Calculations on Sc2Hf14Ga5C10Br [P-6m2] with r2SCAN yield a G-modulus of 114 GPa and a Young's modulus E of 275 GPa.
Calculations on orthorhombic Cu1 K1 S1 Se3 Ti1 Zn1 [Ama2] with HSE06 yield a HSE06 Raman shift of the most intense line above 50 cm⁻¹ of 270 cm⁻¹, an absolute Raman efficiency of the dominant line above 50 cm⁻¹ at the HSE06 level of 654.0 10⁻⁹ per cm and steradian, a total Raman scattering efficiency above 50 cm⁻¹ (HSE06, LO modes excluded) of 2534.8 10⁻⁹ per cm and steradian, an area of the dominant Raman line normalised to that of the whole spectrum, from the HSE06 hybrid functional of 26 % and a highest Γ-point phonon frequency without LO–TO splitting (HSE06) of 407 cm⁻¹.
Calculations on monoclinic Pt26 Sc5 Te10 [P2/m] with r2SCAN yield a mean atomic volume of 22 A^3/atom.
Calculations on the (001) surface of ZnNb5S12 [P2/c] with r2SCAN+rVV10 yield an E_surf of 0.1 J/m^2.
With HSE06, we obtain for cubic As1 La1 Se3 Sr3 [I-43m] a calculated electronic band gap of 1.8 eV.
Calculations on GaO [Imm2] with r2SCAN yield a ρ_calc of 4.65 g/cm3, a ΔE vs. competing phases of 37 meV atom⁻¹ and a cohesive energy (E_coh) of 4.57 eV per atom.
Calculations on tetragonal B2 C2 Ca1 [I4/mcm] with r2SCAN+rVV10 yield a bulk modulus of 145 GPa.
With the study of a defect (r2SCAN+rVV10, along one configuration coordinate), we obtain for P on S's site in LiAgSiS3 [C2221] a Huang-Rhys factor of the defect of 10.4.
Calculations on 1T-manganese dioxide with r2SCANh yield a highest magnetic moment on any atom of 2.63 μB and a saturation magnetic polarisation J_s of 1.06 T. In the lab, MnO2 (P42/mnm) shows an ordered moment of 2.34 μB (for Mn).
Calculations on tetragonal Ac1 Ni2 Sb2 [P4/nmm] with r2SCAN yield a heat of formation of -0.7 eV per atom.
Calculations on a rhombohedral In2 Se4 Sr1(0001) slab [R-3m] with r2SCAN+rVV10 yield an E_surf of 0.1 J/m^2.
With r2SCAN, we obtain for orthorhombic Pd15 Se2 [Pmma] a calculated electronic band gap of 0.0 eV.
Calculations on CuAu3 [I-43m] with r2SCAN yield a mean atomic volume of 16 A^3/atom. When CuAu3 (Pm-3m) is measured, the volume is 17.07 Å³/atom (diffraction).
Calculations on hexagonal La17 Sc1 Si18 Zn18 [P-62m] with PBEsol yield a ρ_calc of 5.85 g/cm3, a ΔE vs. competing phases of 20 meV atom⁻¹ and a DOS at E_F of 0.86 per eV per atom.
Calculations on an orthorhombic Ag2 Au1 Sn1(010) slab [Pmmn] (slab: large) with RPBE (remark: relaxed again to a volume 11% larger than its try's) yield a RPBE adsorption energy of S of -0.09 eV.
With r2SCAN, we obtain for monoclinic Ba16 O40 Os1 Ti1 W6 [Cm] a calculated band gap including spin-orbit coupling of 0.71 eV.